{"formula": "monoclinic TiGeSiO₆", "sg": "P2, monoclinic", "xc": "MACE-MPA-0 (machine-learned potential)", "remark": "without LO-TO splitting", "highest zone-center phonon frequency [cm-1]": 1011}
{"formula": "ferberite (WFeO₄)", "sg": "P2/c, monoclinic", "case": "uniaxially strained by +2% along [001]", "xc": "PBEsol", "volume [Å³/atom]": 10.9, "measured": "unstrained WFeO4 (P2/c): volume = 11.25 Å³/atom (diffraction)"}
{"formula": "trigonal ordered CdSe₀.₅Te₀.₅", "sg": "P3m1, trigonal", "case": "under an applied pressure of 2 GPa", "xc": "PBEsol", "lowest optical phonon at the zone centre (negative if imaginary) [cm⁻¹]": 21.86}
{"formula": "monoclinic ZnAg₂C₄N₄S₄", "sg": "C2/c, monoclinic", "case": "uniaxially strained by -1.5% along [100]", "xc": "PBEsol", "calculated smallest direct gap [eV]": 3.032}
{"formula": "monoclinic SnZnF₆", "sg": "Pm, monoclinic", "case": "biaxial ε_∥ = -3%, (100) plane", "xc": "r2SCAN+rVV10", "volume [Å³/atom]": 11.9, "measured": "unstrained SnZnF6 (R-3): volume = 13.55 Å³/atom (diffraction)"}
{"formula": "rock-salt ScN", "sg": "Fm-3m", "xc": "r²SCAN", "remark": "without LO-TO splitting", "highest zone-center phonon frequency [cm-1]": 306, "measured": "ScN (Fm-3m): highest zone-centre phonon = 340.7 cm⁻¹ (film, spectroscopic ellipsometry)"}
{"formula": "monoclinic Al₆N₅P", "sg": "Cm, monoclinic", "xc": "WC", "calculated smallest direct gap [eV]": 0.605}
{"formula": "tetragonal Al₂CuTi", "sg": "P4/mmm, tetragonal", "case": "constrained to the CoCuAl₂ lattice", "xc": "PBEsol", "calculated band gap [eV]": 0.00}